[r2SCAN+rVV10] Bi2S3 in P-3m1: V/N = 26.5 Å³ per atom; vs observed: Bi2S3 (Pnma): volume 25.36 Å³/atom (diffraction)
[r2SCAN+rVV10] CsYTe2 in P3m1: effective electron mass m_n* in the direction of lowest mass = 0.44 m_0, heaviest principal electron mass = 1.26 m_0, electron DOS mass = 1.46 m_0, vertical energy gap from the conduction band edge to the next band up = 0.34 eV, minimum interband spacing to the next-higher band over near-edge electron states = 0.14 eV, smallest principal effective mass of holes = 0.44 m_0
[r2SCAN] CaNiAl4 in Cmcm: lowest principal value of ρ_e-ph at 300 K from the r2SCAN functional = 8.12 μΩ·cm, r2SCAN electrical resistivity anisotropy ratio (max/min) = 2.77, Ziman resistivity ρ_e-ph at T = 77 K = 1.66 μΩ·cm, r2SCAN relative temperature coefficient of the electron-phonon resistivity, d(ln ρ)/dT, at 300 K = 0.378 % per K, Drude momentum relaxation time at T = 300 K calculated with r²SCAN = 13.9 fs, unscreened plasma frequency ω_p from the r²SCAN functional = 5.25 eV
[r2SCAN] RbCaBr3 in Pnma: computed bandgap = 5.37 eV
[r2SCAN+rVV10] RaCd2As2 in P-3m1: total magnetic moment per atom = 0.00 μB per atom
[r2SCAN] RbCuTeO3 in P2_1/m: V/N = 19.5 Å³ per atom
[r2SCAN+rVV10] Mg3CdTa2O9 in P3: V/N = 11.2 Å³ per atom
[r2SCAN] Li2NiO3 in C2/m: ΔE_f = -1.67 eV atom⁻¹